Simulation summary

compound & space group & case & experimental value & theory & remark & ω_max(Γ) [1/cm] \\
\hline
Li5Pt & P-62m & - & - & r2SCAN & without LO-TO splitting & 463 \\
SrMoO4 & C2/c & - & SrMoO4 (I41/a): highest zone-centre phonon 886 cm⁻¹ (powder, FT-Raman) & r2SCAN+D3(BJ)-ATM & without LO-TO splitting & 887 \\
Cs2AlH5 & P4/mmm & - & - & PBEsol+D3(BJ) & without LO-TO splitting & 1489 \\
HfZr3C2N2 & Pmmm & - & - & PBEsol & without LO-TO splitting & 637 \\
Sr3Ti2PbO9 & P-3m1 & - & - & MACE-MPA-0 (machine-learned potential) & without LO-TO splitting & 762 \\
ZrTi2Se6 & R-3 & (0001)-plane biaxial strain: +4.5% & - & rVV10 & without LO-TO splitting & 233 \\
KTlBa2Br6 & R3 & on the lattice of KTlPb2Br6 & - & PBEsol & without LO-TO splitting & 154 \\
TaNb2Mn & Immm & using the HfNb2Mn cell parameters & - & MACE-MPA-0 (machine-learned potential) & without LO-TO splitting & 241 \\
YInF4 & C2/c & - & - & PET-MAD-S 1.6 (machine-learned potential) & without LO-TO splitting & 541 \\
ordered Sn0.4Si0.1Ge0.5 & Imm2 & (010)-plane biaxial strain: -2% & - & r2SCAN & without LO-TO splitting & 358 \\
ZnIn2Se4 & P-42m & - & - & r2SCAN+D4 & without LO-TO splitting & 216 \\
LaNiBi2 & P4/nmm & - & - & HSE06 & without LO-TO splitting & 167 \\
Hg7STe6 & R-3m & - & - & PBEsol & without LO-TO splitting & 153 \\
SrAgPO4 & I-4 & on the lattice of CaAgPO4 & - & r2SCAN & without LO-TO splitting & 1044 \\
CuBiW2O8 & P1 & -1% biaxial strain in the (001) plane & - & PBEsol & without LO-TO splitting & 877 \\
NbRh3Ga2 & P4/mmm & - & - & r2SCAN & without LO-TO splitting & 243 \\